With PBE0@PBE, we obtain for monoclinic HfWO₅ (space group C2) (at p = 8 GPa) a theoretical direct gap Eg,dir of 5.128 eV.
Calculations on tetragonal NiCoRuAl₃ (space group P4mm) with GGA-PBE yield a density of states within about 0.2 eV of the Fermi energy of 0.417 states/eV per atom.
Calculations on RbNiGaF6 (space group Imma) with PBE+U yield a largest on-site spin moment of 1.840 μB.
Calculations on orthorhombic Ni₄ZnO₅ (space group Immm) ((001) plane strained biaxially by -2.25%, remaining dimensions unchanged) with GGA-PBEsol (remark: doubtful) yield a net spin moment of 0.05 μB/atom.
Measurements on unstrained LuF3 (Pnma) find a static permittivity of 16.11 (along c, 295 K, polarized infrared reflectance). With GGA-PBEsol, we obtain for trigonal LuF₃ (space group P3̄m1) (+3% [11̄00]/[112̄0] shear strain) an ε(0) of 10.8.
With PBE+D3(BJ), we obtain for monoclinic MoReS₂Se₂ (space group Cm) (+2% equibiaxial strain in (100)) a density of states within about 0.2 eV of the Fermi energy of 0.477 states/eV per atom, an energy relative to the unstrained structure of 7.672 meV atom⁻¹ and an average in-plane stress (tensile positive) of 3.353 GPa.
Calculations on α-KHF₂ (space group I4/mcm) (uniaxial [110] strain of +0.75%) with GGA-PBEsol yield an average lateral strain of -0.161 %.
Calculations on monoclinic MgCd₂ZnO₄ (space group Cm) with GGA-PBEsol yield a V/N of 14.0 Å³/atom.
With GGA-PBE, we obtain for In2BAs3 (space group P3m1) (-1% uniaxial strain along [0001]) a theoretical VBM–CBM gap of 0.00 eV.
With DFT-LDA, we obtain for sulvanite-type Cu₃NbS₄ (uniaxial strain ∥ [001]: +2%, transverse dimensions constant) a lowest optical phonon frequency at Γ (imaginary shown as negative) of 89.73 cm^-1.
With PET-OMat-S (machine-learned potential), we obtain for SnGe2SiS5 (space group Cm) a heat of formation of -0.27 eV per atom.
Calculations on monoclinic WPtS₂Se₂ (space group C2/m) (at p = 3 GPa) with r²SCAN yield a density of states within about 0.2 eV of the Fermi energy of 0.426 states/eV per atom.
With AM05, we obtain for orthorhombic Fe₃NiB₂ (space group Fmm2) (+3.38% [001]/[100] shear strain) a net spin moment of 0.99 μB/atom.
With DFT-LDA, we obtain for tetragonal HfNb₂CN₂ (space group I4mm) a density of states within about 0.2 eV of the Fermi energy of 0.305 states/eV per atom.
As measured, unstrained SiO2 (P3221) has a volume of 12.56 Å³/atom (298 K, diffraction). Calculations on orthorhombic SiO₂ (space group Pna2₁) (uniaxial [001] strain of -2.25%) with GGA-PBE yield a V/N of 15.1 Å³/atom.
Calculations on cubic LaFeAl₂O₆ (space group Fm3̄m) with GGA-PBE (remark: not the ground state; doubtful) yield a density of states within about 0.2 eV of the Fermi energy of 0.223 states/eV per atom and a spin polarization ratio near the Fermi energy of -71.25 %.
Calculations on 1T-HfS2 (space group P-3m1) with r²SCAN+rVV10 (remark: doubtful: it includes the strain energy of another functional's geometry) yield a heat of formation of -1.88 eV per atom.
Experiment gives FeCo2In (Fm-3m) a volume of 11.67 Å³/atom (diffraction). With PET-OMat-S (machine-learned potential), we obtain for Heusler FeCo2In (space group Fm-3m) a V/N of 13.3 Å³/atom.
With PBE+D3(BJ), we obtain for orthorhombic AgCuAs₂Se₂ (space group Pmn2₁) a density of states within about 0.4 eV of the Fermi energy of 0.155 states/eV per atom.
As measured, Al (Fm-3m) has a density of 2.7 g/cm³ (fcc) and a = 4.04 Å (fcc, 298 K). Calculations on cubic Al (space group Fm3̄m) with GGA-PBEsol yield a density of 2.763 g/cm3, a ⟨dNN⟩ of 2.841 angstrom, a lattice parameter a of 4.018 angstrom and an Al-site bond length averaged over the 12 nearest neighbours of 2.841 angstrom.
With r²SCAN, we obtain for YSc4InN6 (space group Cm) (-3% uniaxial strain along [010]) a largest N–ligand distance in the first coordination shell of 2.472 angstrom and an average lateral strain of 0.796 %.
With MACE-MPA-0 (machine-learned potential), we obtain for trigonal InGa₂N₃ (space group P3m1) (uniaxial [11̄00] strain of -1.2%) an energy relative to the unstrained structure of 1.145 meV atom⁻¹ and a σ_uniaxial (tensile > 0) of -2.350 GPa.
Calculations on monoclinic Pt₄GeSi₃ (space group Pm) with PET-OMat-S (machine-learned potential) (remark: without LO-TO splitting) yield a top zone-centre optical mode of 392 cm^-1.
With GGA-PBEsol, we obtain for trigonal Ta₂W₃C₂N₃ (space group P3m1) (+0.5% equibiaxial strain in (0001)) a lattice strain perpendicular to the (0001) planes of -0.206 %.